PBEsol run on NiSi in Pmmn, no. 59, uniaxial [010] strain of -2.4% (remark: without LO-TO splitting) finished: highest-frequency Γ mode without LO–TO splitting = 416 cm-1; vs measured: NiSi (Pnma): highest zone-centre phonon 398 cm⁻¹ (film, Raman scattering at room temperature)
PET-OMAD-S (machine-learned potential) run on MgO2Zn in P3m1, no. 156, uniaxial [1-100] strain of -1% finished: average volume per atom = 11.8 Å³/atom
PET-OMAD-S (machine-learned potential) run on SiTi in Cmmm, no. 65 (remark: without LO-TO splitting) finished: highest-frequency Γ mode without LO–TO splitting = 369 cm-1
LDA run on S4SnTi in P3m1, no. 156 (remark: doubtful: the gap is so narrow that the bands may be inverted) finished: electron band mass = 0.69 m0
PBE run on La2O4Pd in Cmce, no. 64, keeping the La2CuO4 lattice finished: avg. NN distance r_NN = 2.112 Å, mean distance between the palladium site and the 4 closest atoms = 1.998 Å
PBEsol run on HfN4Si2 in R3m, no. 160, -2% (11-20) biaxial strain finished: c lattice constant = 14.49 Å, crystal density = 6.996 g cm⁻³, avg. NN distance r_NN = 1.853 Å, shortest Hf–neighbor distance in the first coordination shell = 1.966 Å, longest Hf–neighbour distance in the first coordination sphere = 2.117 Å, strain perpendicular to the (11-20) plane = 1.987 %
PBEsol run on Bi2SeTe2, ultrathin sheet finished: theoretical bandgap = 0.82 eV
EAM (force field) run on Co7Pd6Pt in P4/mmm, no. 123, 8 GPa finished: average volume per atom = 12.6 Å³/atom